First-principles data

With r²SCAN+rVV10, we obtain for Al3Co2Ti3 [P-62m] a formation energy from the elements of -0.44 eV atom⁻¹.
With r²SCAN+rVV10, we obtain for Mo3C [Pnma] a formation energy from the elements of 0.01 eV atom⁻¹.
With r²SCAN0, we obtain for Ga2TaSbO8 [Cmmm] a theoretical minimum direct band gap of 4.667 eV.
Calculations on Fe2RuCa3O9 [P4/mmm] (in the Sr3RuFe2O9 lattice) with PBEsol yield a DOS near E_F (about ±0.4 eV) of 0.421 states/eV per atom, an electron spin polarization in an energy window around E_F of -16.91 % and a largest single-site spin moment (m_max) of 2.868 μB.
Calculations on Ni2Mo5 [C2/m] (at 9 GPa) with r2SCAN yield a cell parameter a of 12.25 Å, a cell length b of 2.578 Å, a unit-cell edge length c of 6.659 Å, a ρ of 10.24 g/cm³, a mean NN distance of 2.563 Å and a d_min(Mo–first shell) of 2.559 Å.
Calculations on SnAsS3 [R-3] with rev-vdW-DF2 yield a cell volume per atom of 25.4 Å^3/atom.
With PBEsol, we obtain for Ni6TaSb [P4/mmm] a cell volume per atom of 12.2 Å^3/atom.
With HSE06, we obtain for ScNbO4 [Cmmm] (-0.8% uniaxial strain along [100]) an electron effective mass m* of 0.87 m₀.
Calculations on AuK3Cs2O2Te [P-4m2] with r2SCAN yield an electron effective mass m* of 1.09 m₀.
With PBEsol, we obtain for Zr4P3O [Cmmm] a formation energy from the elements of -1.59 eV atom⁻¹.
Calculations on MnGe3S2Te2 [R-3m] with Hartree-Fock yield a theoretical energy band gap of 4.23 eV.
Calculations on tetragonal PTO [P4mm] (under +1.5% shear between [110] and [001]) with r²SCAN+SOC yield a directionally averaged hole effective mass (harmonic mean) of 0.543 m₀, a strain energy E_s of 0.463 meV/atom and a shearing stress (τ) of 0.743 GPa.
With HSE06+D3, we obtain for TaNaI6 [C2/m] (ε_biax = +2% in the (010) plane) a theoretical minimum direct band gap of 1.821 eV, a strain energy E_s of 1.970 meV/atom and an average in-plane stress (tensile positive) of 0.380 GPa.
Calculations on Ru7Ni [Fm-3m] with r2SCAN yield a formation energy from the elements of 0.17 eV atom⁻¹.
Calculations on Ce2O2Te (cerium oxytelluride) [I4/mmm] with r2SCAN yield a cell volume per atom of 21.3 Å^3/atom. As measured, it has a volume of 21.38 Å³/atom (diffraction).
Calculations on AgHgPS4 [I-4] with r²SCAN+rVV10 yield a theoretical energy band gap of 1.81 eV. When AgHgPS4 (Pc) is measured, the band gap is 2.63 eV (optical band gap).
With PBEsol, we obtain for CoMo5Ti2 [Pmmm] (under uniaxial strain of +3% in the [100] direction, other dimensions fixed) a DOS near E_F (about ±0.2 eV) of 0.797 states/eV per atom, an electron spin polarization in an energy window around E_F of 10.38 %, a largest single-site spin moment (m_max) of 0.936 μB, a strain energy E_s of 14.58 meV/atom and a uniaxial stress (+ tensile, − compressive) of 10.18 GPa.
Calculations on C14H20CuF12N2O2 [P2/c] with HSE06+D3(BJ) yield a largest single-site spin moment (m_max) of 0.671 μB.
Calculations on ordered ZnS0.5Se0.25Te0.25 [I-42m] with PET-MAD-S 1.6 (machine-learned potential) yield a cell volume per atom of 22.5 Å^3/atom.
With r2SCAN, we obtain for CuPtPO2 [Cmc2_1] a ρ of 8.004 g/cm³, a mean NN distance of 1.791 Å, a cell parameter a of 3.365 Å, a cell length b of 15.17 Å, a unit-cell edge length c of 5.226 Å and an average distance from the O site to its 4 nearest neighbors of 2.223 Å.
With r²SCAN+D3(BJ)-ATM, we obtain for Pd4Cu3Sn2 [C2/m] (+1% biaxial strain in the (100) plane) a DOS near E_F (about ±0.2 eV) of 0.270 states/eV per atom, a strain energy E_s of 2.256 meV/atom and an average in-plane stress (tensile positive) of 2.530 GPa.
With PBEsol+DMFT, we obtain for ordered TaW4.5Mo0.5 [P-3m1] a maximum long-time d-shell magnetic moment in the paramagnetic phase of 0.050 μB, a highest instantaneous on-site magnetic moment of the d electrons of 1.710 μB and a quasiparticle mass enhancement factor m*/m_b of 1.006.
With SevenNet-l3i5 (machine-learned potential), we obtain for U2KTe6 [Immm] a cell volume per atom of 34.4 Å^3/atom.
With PBEsol, we obtain for CuNa5N2 [I4/mmm] (at 6 GPa) a DOS near E_F (about ±0.2 eV) of 0.356 states/eV per atom.